Q: What does revTPSS give for HfCl₃ (hafnium trichloride) in P6₃/mcm (at p = 2 GPa) (remark: doubtful)?
A: The density of states within about 0.2 eV of the Fermi level is 0.344 states/eV per atom.

Q: What does r2SCAN give for Sc₂Fe₂N₃Cl₃ in P6̄m2 (remark: not the ground state)?
A: The net magnetic moment is 0.8 μB per atom.

Q: What does r2SCAN give for Ti₃NbSi₈ in Cm?
A: The volume is 14 Å³ per atom.

Task: estimate the PBEsol result for wurtzite AlN in P63mc (-1.6% biaxial strain in the (10-10) plane) (remark: without LO-TO splitting).
Answer: highest zone-center phonon frequency 731 cm⁻¹
Measurements on AlN (F-43m) find a highest zone-centre phonon of 646 cm⁻¹ (film, infrared spectroscopic ellipsometry).

Task: estimate the optB88-vdW result for 1T-platinum diselenide in P3̄m1 (remark: doubtful: it relaxed to a cell whose proportions differ from the given one's by over 8%).
Answer: lowest optical phonon at the zone centre (negative if imaginary) 161.6 cm⁻¹

Task: estimate the PBE result for TiSi₃O₈ in C2/m (+2.25% equibiaxial strain in (010)).
Answer: hole mass (harmonic mean over directions) 1.736 m_e, energy relative to the unstrained cell 10.13 meV/atom and mean in-plane stress, positive in tension 7.951 GPa

Q: What does PBEsol give for Zr2Si3C5 in P3m1 (remark: doubtful)?
A: The mean electron effective mass is 1.76 electron masses.

Task: estimate the PBE result for Ho₅CoPb₃ in P6₃/mcm.
Answer: lattice constant a 9.161 Å and lattice constant c 6.623 Å

Task: estimate the SevenNet-0 (machine-learned potential) result for ordered Hf₀.₅Ti₀.₅Si₀.₅Ge₀.₅ in Pm.
Answer: bulk modulus 133 GPa

Q: What does r2SCAN give for a freestanding sheet of HfTaSe₄?
A: The density of states within about 0.2 eV of the Fermi level is 0.355 states/eV per atom.

Task: estimate the PBEsol result for Cu₂NbBiO₆ in R3̄.
Answer: net magnetic moment 0.2 μB per atom

Q: What does PBEsol+U give for Li2TiMoO6 in P4/mmm?
A: The volume is 11 Å³ per atom.

Task: estimate the PBE result for GaSc₅N₆ in Cm.
Answer: hole mass (harmonic mean over directions) 0.379 m_e

Q: What does HSE06 give for Ba₂SmPaO₆ in Fm3̄m?
A: The calculated band gap is 0.0 eV.

Task: estimate the PBE+D3(BJ) result for ordered AlSb₀.₅As₀.₂₅P₀.₂₅ in P4̄2m (remark: doubtful: it includes the strain energy of another functional's geometry).
Answer: formation energy -0.2 eV per atom

Q: What does GFN1-xTB (tight binding) give for In4PAs3 in Pmm2 (+3.6% biaxial strain in the (001) plane, other dimensions held)?
A: The energy relative to the unstrained cell is 24.28 meV/atom and the mean in-plane stress, positive in tension is 3.594 GPa.

Task: estimate the PBE result for YAlO₃ (yttrium orthoaluminate) in I4/mcm (remark: doubtful).
Answer: hole mass (harmonic mean over directions) 2.165 m_e

Task: estimate the PBEsol result for NaMgF₃ (sodium magnesium fluoride) in Pm3̄m.
Answer: calculated smallest direct gap 6.426 eV

Q: What does PET-MAD-S 1.6 (machine-learned potential) give for NaCl-type cadmium selenide?
A: The bulk modulus is 63 GPa.
In the lab, it shows a bulk modulus of 74 GPa (6-coordinate, high-pressure phase).

Task: estimate the LDA result for vacancy-ordered double perovskite potassium hexachlorotitanate.
Answer: calculated smallest direct gap 1.902 eV

Q: What does HSE03 give for ordered Ba₀.₅Sr₀.₅PtO₃ in P6̄m2 (at p = 7.5 GPa)?
A: The calculated band gap is 3.1 eV.

Q: What does rev-vdW-DF2 give for Mg₂CdGeO₄ in P4mm?
A: The mean electron effective mass is 0.52 electron masses.

Q: What does LDA give for CdCl2-type nickel chloride in R3̄m (at p = 4.5 GPa)?
A: The lowest optical phonon at the zone centre (negative if imaginary) is 200.1 cm⁻¹.

Q: What does PBE give for Y₂CrMnO₆ in P6̄m2?
A: The net magnetic moment is 0.7 μB per atom.